First-principles data

GaS (space group R-3m) by LDA -> calculated direct gap E_g,dir 1.102 eV [experiment: GaS (3-layer polytype, R-3m): band gap = 2.55 eV (film, room-temperature photoluminescence)]
LiAuI4 (space group P21/c) by HSE06@PBE -> calculated direct gap E_g,dir 1.164 eV
delafossite CuInO₂(112̄0), 8.3-Å-thick slab by r²SCANh -> calculated direct gap E_g,dir 1.181 eV
GaAl₄Sb₅ (space group Imm2, #44) by HSE06+D3(BJ) -> calculated direct gap E_g,dir 1.865 eV [experiment: Al0.8Ga0.2Sb (alloy, F-43m): band gap = 1.49 eV (300 K, cast ingot, p-type 8.6e17 to 2.8e18 cm-3, optical)]